Computed values

| Formula | Space group | System | Theory | Remark | Result | experiment |
|---|---|---|---|---|---|---|
| LaTaNbRu3 intermetallic | I4/mmm, #139 | - | HSE03 | - | mean atomic volume 17.8 Å³/atom | - |
| Cd2MgSTe2 | P3m1, #156 | - | PBEsol+D3(BJ) | - | formation enthalpy -0.52 eV per atom | - |
| TaNi3Al2 intermetallic | P4/mmm, #123 | - | DFT-HSE06 | - | calculated energy band gap 0.00 eV | - |
| NaIn2GaBr4 (sodium indium gallium bromide) | P2/m, #10 | constrained to the NaIn2GaI4 lattice | evGW0@PBEsol | - | calculated minimum direct band gap 3.289 eV | - |
| CSbO3 | R-3m, #166 | - | HSE06+D3 | - | highest Γ-point phonon frequency of the simulation cell 1560 cm⁻¹ | - |
| geikielite (magnesium titanium trioxide) | R-3, #148 | -1.2% uniaxial strain parallel to [1-100] | DFT-r2SCAN | - | minimum optical phonon frequency ω_min at the Γ point (imaginary modes negative) 226.9 cm⁻¹; orientationally averaged electronic relative permittivity εr,∞ 4.379; n_avg (long-wavelength limit, mean over directions) 2.093 | unstrained MgTiO3 (geikielite (hexagonal), R-3): refractive index = 2.19 (mean index) |
| AlBN2 | P-4m2, #115 | - | TM | - | mean atomic volume 8.0 Å³/atom | - |
| TlCl2Br | Cm | - | PET-OMat-S+D3(BJ) (machine-learned potential) | - | formation enthalpy -0.90 eV per atom | - |
| Ru4GeSi | P4/mmm, #123 | - | DFT-PBEsol | without LO-TO splitting | highest-frequency Γ mode without LO–TO splitting 402 cm⁻¹ | - |
| Zn6Te5S | Cm, #8 | - | TASK | - | me* 0.22 mₑ | - |
| gittinsite (CaZrSi2O7) | - | - | rigid-ion Morse (force field) | - | mean atomic volume 12.6 Å³/atom | volume = 12.38 Å³/atom (diffraction) |
| silicon(IV) oxide | Ama2, #40 | - | DFT-r2SCAN | - | minimum optical phonon frequency ω_min at the Γ point (imaginary modes negative) 30.57 cm⁻¹ | - |